Within HSE, wurtzite indium monophosphide [P6_3mc] (-0.8% uniaxial strain parallel to [11-20]) (remark: without LO-TO splitting) is found to have a top zone-centre optical mode of 337 cm^-1. Experimentally, unstrained InP (zincblende, F-43m) has a highest zone-centre phonon of 308.2 cm⁻¹ (4.2 K, quoted from earlier work).

Within PBE0-1/3, ordered Cs0.5Rb1.5TlAgTe2 [Pm] is found to have a lowest zone-center optical phonon frequency (negative if imaginary) of 20.61 cm^-1.

Hf2CuPd [Fm-3m] was studied in GGA-PBEsol, where its average volume per atom equals 17.1 Å³/atom.

MgSbSeSI [C2/m] was studied in r²SCAN+SOC, where its average volume per atom equals 26.9 Å³/atom.

Within GW (G₀W₀@HSE06), zinc-blende AlAs [F-43m] (-0.75% biaxial strain in the (110) plane) is found to have a computed minimum vertical band gap of 3.406 eV. In experiments on unstrained AlAs (zincblende, F-43m), the smallest direct gap is 3.14 eV (300 K, transmission).

barium triselenide [P4/mbm] was studied in r²SCAN+D3(BJ)-ATM+SOC (remark: doubtful: it includes the strain energy of another functional's geometry), where its energy relative to the P-421m phase equals 89.83 meV atom⁻¹.

Fr2YInI6 [Fm-3m] was studied in SOGGA11, where its average volume per atom equals 65.3 Å³/atom.

Within optB86b-vdW, CdI2-type hafnium(IV) selenide (shear strain of +3% between the [1-100] and [0001] directions) (remark: without LO-TO splitting) is found to have a top zone-centre optical mode of 216 cm^-1.

TiV2MoO6 [R3] (-1.2% biaxial strain in the (11-20) plane) was studied in r²SCAN+rVV10 (remark: doubtful), where its computed VBM–CBM gap equals 0.15 eV.

Mg2GeSe4 [Fd-3m] (at 1.5 GPa) was studied in PBE0, where its average volume per atom equals 22.3 Å³/atom.

Within revTPSS, potassium lanthanum sulfide [R-3m] (+1.5% uniaxial strain parallel to [1-100]) is found to have a computed VBM–CBM gap of 2.72 eV. When KLaS2 (R-3m) is measured, the optical gap is 3.82 eV (at room temperature, from the photoluminescence excitation spectrum, on a lightly Eu-doped single crystal).

Cd4SSe2Te [R3m] was studied in HISS, where its computed minimum vertical band gap equals 1.174 eV and its directional harmonic mean hole mass ⟨1/mh*⟩⁻¹ equals 0.329 m0.